Compound  Space group  System  Method  Remark  Calculated E<sub>g</sub> [eV]  experiment
D1a MoNi<sub>4</sub>  -  -  DFT-PBEsol  -  0.00  band gap 0 eV (metallic, no gap)
(010)-oriented alpha-Ga surface  -  film 7.7 angstroms in thickness  r²SCAN+D3(BJ)  -  0.00  bulk Ga (Cmce): band gap 0 eV (a metal, no gap)
Bi2Te3  R-3m  -  r²SCAN+rVV10  -  0.67  band gap 0.15 eV (tellurobismuthite)
Sc<sub>2</sub>AsPO<sub>8</sub>  I-4m2  -  DFT-HSE06  -  6.17  -
Bi4SSeTe4  C2/m  -  DFT (LDA)  doubtful: the gap is so narrow that the bands may be crossed or inverted  0.06  -
(010)-oriented Ni<sub>2</sub>CuAl<sub>3</sub> surface  Cmmm  film 18.4 angstroms in thickness  DFT-PBEsol  -  0.00  -
(10-10)-oriented Ta<sub>2</sub>NbC<sub>3</sub> surface  P-3m1  film 11.0 angstroms in thickness  optB88-vdW  -  0.00  -
Pb<sub>2</sub>ZrTiO<sub>6</sub>  P4/mmm  -  DFT-PBEsol  -  2.20  -
(100)-oriented beta-Ag<sub>2</sub>Se surface  -  film 9.0 angstroms in thickness  DFT-PBEsol  -  0.97  bulk Ag2Se (orthorhombic, P212121): band gap 0.15 eV
Mo2ReS3Se3  Cm  sheet, 1 layer  r²SCAN+D3(BJ)  -  0.00  -
(11-20)-oriented wurtzite InN surface  P6<sub>3</sub>mc  film 9.0 angstroms in thickness  PBEsol+D3  -  0.51  bulk InN (P63mc): band gap 0.7 eV (photoluminescence)
MnCo2Pd  P4mm  -  revPBE  -  0.00  -
Al<sub>5</sub>GaN<sub>6</sub>  -  film, in (10-10) orientation,, film thickness ca. 9 Å, Miller–Bravais indices {11-20} in the underlying hexagonal lattice  optB88-vdW  -  2.91  -
AlN  -  film, in (001) orientation,, thickness ≈ 8 Å, In substituted for the outermost Al  HSE06@PBE  -  1.05  -
Hf<sub>2</sub>Zr<sub>2</sub>TaNbN<sub>6</sub>  Amm2  -  vdW-DF  -  0.00  -
(010)-oriented Ti<sub>6</sub>C<sub>5</sub>N surface  C2/m  film 4.5 angstroms in thickness  DFT-r2SCAN  -  0.00  -
LaAlGe  -  film, in (110) orientation,, thickness ≈ 8 Å, Ga substituted for the outermost Al  DFT-r2SCAN  -  0.00  -
(010)-oriented Ga<sub>3</sub>AlP<sub>2</sub>As<sub>2</sub> surface  Cm  film 3.9 angstroms in thickness  DFT-r2SCAN  -  2.06  -
(100)-oriented Ba<sub>2</sub>ZrS<sub>4</sub> surface  I4/mmm  film 9.9 angstroms in thickness  HSE06@PBE  -  2.38  -
BiSbTe3  P21/m  sheet, 1 layer  PBE0@PBE  -  1.85  -
B32 LiCd  -  -  DFT-PBEsol  -  0.00  -
CoNiSi<sub>2</sub>  -  film, in (010) orientation,, thickness: approx. 12 Å, indexing: ordered cell, substitution: Ir for outermost Co  DFT-r2SCAN  -  0.00  -
r-BN  R3m  two-dimensional (2D) nanosheet, thickness 1 layer  PBE0@PBE  -  6.31  BN (R3m): optical gap 6.15 eV (film, 1 layer, 4 K, deep-UV reflectance contrast)
monoclinic As<sub>2</sub>Te<sub>3</sub>  -  -  r²SCAN+D3(BJ)  -  0.53  band gap 1.0 eV (monoclinic, 0 K)